{"formula": "Sr2MnReO6", "sg": "Fm-3m", "case": "at 4 GPa", "xc": "GGA-PBEsol", "remark": "doubtful", "calculated band gap Eg [eV]": 0.00}
{"formula": "wolframite-type NiMoO4", "case": "at 20 GPa", "xc": "GGA-PBEsol", "calculated band gap Eg [eV]": 0.00, "observed": "NiMoO4 (P2/c) at ambient pressure: band gap 1.7 eV (polycrystal, 295 K, optical reflectance edge)"}
{"formula": "TiVO3", "sg": "R3c", "xc": "vdW-DF2", "calculated band gap Eg [eV]": 0.26}
{"formula": "ScPd2Ga4", "sg": "R-3m", "case": "-2% uniaxial strain along [11-20]", "xc": "HSE06 hybrid DFT", "calculated band gap Eg [eV]": 0.00}
{"formula": "α-SnO", "sg": "P4/nmm", "case": "+2.4% uniaxial strain along [110], other dimensions held", "xc": "MVS", "calculated band gap Eg [eV]": 0.19, "observed": "unstrained SnO (P4/nmm): band gap 0.7 eV"}
{"formula": "RbMnAs", "sg": "P4/nmm", "xc": "BEEF-vdW", "remark": "doubtful: this method may have relaxed the cell to another structure than the given one", "calculated band gap Eg [eV]": 0.00}
{"formula": "Mg2Zn3S2Te3", "sg": "R3m", "case": "-1% uniaxial strain along [1-100]", "xc": "TASK", "calculated band gap Eg [eV]": 1.96}
{"formula": "CdZn4S2Se3", "sg": "Imm2", "xc": "HSE06 hybrid DFT", "calculated band gap Eg [eV]": 2.24}
{"formula": "WPd6Ga", "sg": "P4/mmm", "case": "+2% biaxial strain in the (100) plane", "xc": "HSE06 hybrid DFT", "calculated band gap Eg [eV]": 0.00}
{"formula": "ZrSeS4", "sg": "P2/m", "xc": "HSE06+D3(BJ)", "calculated band gap Eg [eV]": 1.36}
{"formula": "GeSn2S4Se2", "sg": "C2/m", "xc": "DFT-LDA", "calculated band gap Eg [eV]": 0.65}
{"formula": "ZrNbC2", "sg": "P-6m2", "case": "at 5 GPa", "xc": "HSE06 hybrid DFT", "calculated band gap Eg [eV]": 0.00}
{"formula": "TiNbCo2Cu", "sg": "Pmc21", "xc": "HSE06 hybrid DFT", "calculated band gap Eg [eV]": 0.00}
{"formula": "Cu2ZrS3", "sg": "P21/m", "xc": "HSE06+D3(BJ)", "calculated band gap Eg [eV]": 1.39}
{"formula": "C4H10N2O4", "sg": "P212121", "case": "at 4 GPa", "xc": "HSE06+D3(BJ)", "calculated band gap Eg [eV]": 6.63, "observed": "C4H10N2O4 (P212121) at ambient pressure: optical gap 5.1 eV (single crystal, UV-vis absorbance and diffuse reflectance edge)"}
{"formula": "21H-SiC", "sg": "P3m1", "case": "-1.5% biaxial strain in the (0001) plane", "xc": "AM05", "calculated band gap Eg [eV]": 1.42, "observed": "unstrained SiC (4H, P63mc): band gap 3.27 eV (indirect)"}
{"formula": "Be8ZrTa3", "sg": "Fmmm", "xc": "HISS", "calculated band gap Eg [eV]": 0.00}
{"formula": "Zr2Ni12Si7", "sg": "P-3", "xc": "GGA-PBEsol", "calculated band gap Eg [eV]": 0.00}
{"formula": "PbGe2Cl6", "sg": "C2/m", "case": "-3% uniaxial strain along [100]", "xc": "rev-vdW-DF2", "calculated band gap Eg [eV]": 2.79}
{"formula": "In2S2Te", "sg": "Immm", "xc": "HSE06 hybrid DFT", "calculated band gap Eg [eV]": 0.00}
{"formula": "tetragonal BaTiO3", "sg": "P4mm", "xc": "MN15", "calculated band gap Eg [eV]": 5.08, "observed": "band gap 3.2 eV (tetragonal, approximate)"}
{"formula": "ZrNiGe", "sg": "Pnma", "case": "+2% uniaxial strain along [100]", "xc": "r2SCAN meta-GGA", "calculated band gap Eg [eV]": 0.00}
{"formula": "SnBi2ZrO6", "sg": "R3", "case": "+4.5% shear strain between [0001] and [1-100]", "xc": "r²SCAN50", "calculated band gap Eg [eV]": 5.06}
{"formula": "K2ZrTaO6", "sg": "Fm-3m", "case": "+0.75% biaxial strain in the (001) plane", "xc": "TM", "calculated band gap Eg [eV]": 0.00}